Computed values

Q: What does GLLB-SC give for the CsScF4(100) surface (I-4m2, No. 119) (16.2 Å film)?
A: The calculated smallest direct gap is 10.27 eV.

Q: What does HSE06@PBE give for the In2GaP2As(010) surface (Imm2, No. 44) (12.3 Å film)?
A: The calculated smallest direct gap is 1.512 eV.

Q: What does HSE06@PBE give for a (0001) film of Si3N4 (about 7 Å thick)?
A: The calculated smallest direct gap is 3.341 eV.

Task: estimate the r2SCAN+rVV10 result for an atomically thin sheet of AlB5N6 (Cm, No. 8) (1 layer).
Answer: calculated smallest direct gap 3.848 eV

Q: What does DFT-HSE06 give for the CsRb3IrCuC4(11-20) surface (P3m1, No. 156) (10.9 Å film)?
A: The calculated smallest direct gap is 0.987 eV.

Q: What does PBE+D3(BJ) give for an atomically thin sheet of W2MoS5Se (Cm, No. 8) (1 layer)?
A: The calculated smallest direct gap is 1.798 eV.

Q: What does DFT-PBE give for ScInN2 (P4/mmm)?
A: The calculated smallest direct gap is 0.688 eV.

Task: estimate the r2SCAN+rVV10 result for an atomically thin sheet of MoSSe (P-3m1, No. 164) (3 layers).
Answer: calculated smallest direct gap 1.720 eV

Task: estimate the HSE06@PBE result for the cubic lanthanum oxyfluoride(110) surface (F-43m, No. 216) (8.2 Å film).
Answer: calculated smallest direct gap 5.401 eV

Q: What does DFT-HSE06 give for an atomically thin sheet of AlCl3 (aluminum chloride) (C2/m, No. 12) (2 layers)?
A: The calculated smallest direct gap is 6.842 eV.

Experiment gives bulk CsI (Pm-3m) a band gap of 6.2 eV.
Task: estimate the DFT-PBE result for the rock-salt cesium iodide(110) surface (13.5 Å film).
Answer: calculated smallest direct gap 3.546 eV

As measured, bulk C (Fd-3m) has a smallest direct gap of 7.3 eV (ultraviolet reflectance with Kramers-Kronig analysis).
Task: estimate the HSE06@PBE result for a (10-11) slab of C (carbon) (R-3, No. 148) (10.3 Å film, hydrogen-capped).
Answer: calculated smallest direct gap 5.059 eV

Task: estimate the HSE06@PBE result for a (110) film of NaCl (about 8 Å thick, with Li for the outermost Na).
Answer: calculated smallest direct gap 5.828 eV

In experiments on AlN (F-43m), the smallest direct gap is 5.93 eV (film, spectroscopic ellipsometry).
Task: estimate the DFT-PBE result for the (001) surface of AlN (Fm-3m) (10.1 Å film).
Answer: calculated smallest direct gap 3.348 eV

Task: estimate the DFT-PBE result for the ScAlN2(100) surface (C2/m, No. 12) (19.7 Å film).
Answer: calculated smallest direct gap 1.037 eV

Task: estimate the PBE+D3(BJ) result for an atomically thin sheet of BiInSe3 (R3m, No. 160) (2 layers).
Answer: calculated smallest direct gap 1.098 eV

Task: estimate the DFT (LDA) result for an atomically thin sheet of Sb6STe8 (C2/m, No. 12) (2 layers).
Answer: calculated smallest direct gap 0.496 eV

Measurements on MgZnO2 (alloy, P63mc) find a band gap of 4.5 eV (film).
Q: What does r2SCAN+rVV10 give for the MgZnO2(001) surface (I41/amd, No. 141) (10.6 Å film)?
A: The calculated smallest direct gap is 3.449 eV.

Q: What does DFT-PBE give for the orthorhombic cesium lead bromide(010) surface (4.7 Å film)?
A: The calculated smallest direct gap is 3.735 eV.

Task: estimate the HSEsol result for a (100) film of HfTiO4 (about 12 Å thick (on the ordered crystal's own axes), with Se for the outermost O).
Answer: calculated smallest direct gap 2.279 eV

As measured, bulk Zn2GeO4 (R-3) has a band gap of 4.4 eV (powder, diffuse reflectance).
Task: estimate the HSE06@PBE result for a (110) slab of Zn2GeO4 (zinc germanate) (I-42d, No. 122) (10.1 Å film).
Answer: calculated smallest direct gap 3.506 eV

Q: What does DFT-PBEsol give for an atomically thin sheet of HfZrS4 (P2/m, No. 10) (2 layers)?
A: The calculated smallest direct gap is 0.948 eV.

In the lab, ZnGeP2 (I-42d) shows a smallest direct gap of 2.34 eV (300 K, reflectance spectra).
Q: What does HSE06@PBE give for chalcopyrite zinc germanium phosphide?
A: The calculated smallest direct gap is 1.997 eV.

Measurements on Al0.40Ga0.60As (alloy, F-43m) find a band gap of 1.92 eV (film, 296 K, band-edge photoluminescence peak energy, composition by AES).
Task: estimate the PBE0@PBE result for the Ga3Al2As5(100) surface (Imm2, No. 44) (8.1 Å film).
Answer: calculated smallest direct gap 2.411 eV

Task: estimate the HSE06@PBE result for an atomically thin sheet of BiSbTe3 (C2/m, No. 12) (2 layers).
Answer: calculated smallest direct gap 0.725 eV

Q: What does PBE0@PBE give for the (010) surface of LaTaO4 (P2/c) (11.3 Å film)?
A: The calculated smallest direct gap is 6.814 eV.

Q: What does HSE06@PBE give for an atomically thin sheet of ZrOS (zirconium oxysulfide) (P3m1, No. 156) (2 layers)?
A: The calculated smallest direct gap is 1.717 eV.

Task: estimate the HSE06@PBE result for the GeSi3(010) surface (Imm2, No. 44) (12.8 Å film, hydrogen-capped).
Answer: calculated smallest direct gap 1.284 eV

Q: What does DFT-HSE06 give for Al5GaN6 (P31m, No. 157)?
A: The calculated smallest direct gap is 5.191 eV.

In the lab, bulk CdIn2Se4 (β) shows a smallest direct gap of 1.49 eV (300 K, unpolarized, absorption).
Task: estimate the HSE06@PBE result for a (101) slab of CdIn2Se4 (cadmium indium selenide) (I-42m, No. 121) (5.3 Å film).
Answer: calculated smallest direct gap 2.149 eV

In experiments on bulk BAs (zinc blende, F-43m), the smallest direct gap is 4.12 eV (300 K, spectroscopic ellipsometry).
Task: estimate the HSE06@PBE result for the zinc-blende boron arsenide(110) surface (15.3 Å film).
Answer: calculated smallest direct gap 2.297 eV

When bulk AlAs (F-43m) is measured, the smallest direct gap is 3.13 eV.
Task: estimate the HSE06@PBE result for a (110) slab of AlAs (aluminum arsenide) (6.1 Å film).
Answer: calculated smallest direct gap 1.252 eV